Calculated properties

With optB88-vdW, we obtain for Al4CoNi2Pt [I4mm] a density of electronic states g(E) within roughly 0.2 eV on either side of the Fermi level of 0.595 states/eV per atom.

Calculations on C20H18 [C2] (+3.6% biaxial strain in (001), no Poisson relaxation) with r²SCAN+D3(BJ) yield an electron effective mass m* of 3.88 m0.

With MACE-MPA-0 (machine-learned potential), we obtain for HfSi [Fm-3m] a Debye characteristic temperature from elastic data of 293.1 K.

With PBEsol, we obtain for MnO6ReSr2 [Fm-3m] (remark: doubtful) a magnetic moment of 0.17 μB/atom. In experiments on MnO6ReSr2 (double perovskite, P21/c), the saturation moment per atom is 0.28 μB (4.2 K, at 5 T).

With MACE-MPA-0 (machine-learned potential), we obtain for Cu4Ge2Ni5Sb [P3m1] (remark: doubtful: the cells may differ in a second way, such as a distortion that only some of them made, so their differences needn't come from the stated change) a min. optical phonon freq. at Γ (imag. as negative) of 43.29 cm-1.

Calculations on AgInGa5 [P4/mmm] (+2.4% biaxial strain in the (110) plane) with HSEsol+SOC yield a density of electronic states g(E) within roughly 0.2 eV on either side of the Fermi level of 0.260 states/eV per atom and a half-trace of the in-plane stress tensor (compression negative) of 1.644 GPa.

With SevenNet-l3i5 (machine-learned potential), we obtain for Al4Pt2Ti [R-3m] ((11-20)-plane biaxial strain: +0.75%) a strain energy per atom of 1.024 meV atom⁻¹ and a half-trace of the in-plane stress tensor (compression negative) of 1.361 GPa.

With LDA, we obtain for C7H3F2As [P21/m] a calculated electronic band gap of 2.15 eV.

Calculations on CH3F2NOS [P-1] (at a pressure of 1 GPa) with DD-r²SCANH yield a calculated direct gap E_g,dir of 9.670 eV.

With HSE06, we obtain for B1 OZn (-1.5% strain along [111], no Poisson relaxation) a calculated electronic band gap of 2.79 eV. Experimentally, unstrained OZn (phase not stated) has a band gap of 3.2 eV (probably optical gap).

Calculations on Re6IrCo [P4/mmm] with PBEsol yield an E_form of -0.04 eV atom⁻¹.

Calculations on MgNi5Sn [P4/mmm] with PET-OMat-S (machine-learned potential) yield an arithmetic mean of the Voigt and Reuss shear moduli of 43.51 GPa, an aggregate Young's modulus Y (VRH) of 117.5 GPa, a C11 of 147.5 GPa, a C12 of 120.7 GPa, a C13 of 113.0 GPa and a C33 of 189.8 GPa.

Calculations on Na2AgBiS4 [P-42c] (P-4 order with 67% unlike pairs) with PBEsol yield a volume per atom of 26.9 A^3/atom.

With PBEsol, we obtain for AgCuIn2 [P-6m2] an E_form of 0.09 eV atom⁻¹.

With HSE06+D3(BJ), we obtain for O2Ti [R3m] a calculated direct gap E_g,dir of 2.726 eV. In experiments on O2Ti (anatase, I41/amd), the smallest direct gap is 3.98 eV (experiment quoted from earlier work).

Calculations on Nb3MoRu2 [P4/mmm] (+1.5% uniaxial strain along [001]) with MS0 yield a volume per atom of 16.1 A^3/atom.

Calculations on FeMgPd6 [I4mm] with r2SCAN yield an E_form of -0.31 eV atom⁻¹.

Calculations on rock-salt CeS with WC yield a calculated electronic band gap of 0.00 eV. In the lab, CeS (Fm-3m) shows a band gap of 0 eV (cubic, metallic, no gap).

Calculations on InN2STi4 [P-6m2] ((11-20)-plane biaxial strain: +2.4%) with r2SCAN yield an out-of-plane strain normal to (11-20) of -1.392 %.

Calculations on C2H6Hg [P21/c] (at a pressure of 2 GPa) with rev-vdW-DF2 yield an electron effective mass m* of 0.83 m0.

With PET-OMAD-S (machine-learned potential), we obtain for Cu3In2Sn [Amm2] a volume per atom of 17.8 A^3/atom.

With r2SCAN, we obtain for AlCoIrTi [P4222] a calculated electronic band gap of 0.00 eV.

Calculations on CoMn2VO6 [R3] with PBEsol (remark: doubtful) yield an aggregate shear-wave velocity V_S of 3.554 km s⁻¹ and a Debye characteristic temperature from elastic data of 562.8 K.

With LAK, we obtain for FO3ScSr2 [P4/nmm] (remark: doubtful: it includes the strain energy of another functional's geometry) an E_form of -3.61 eV atom⁻¹.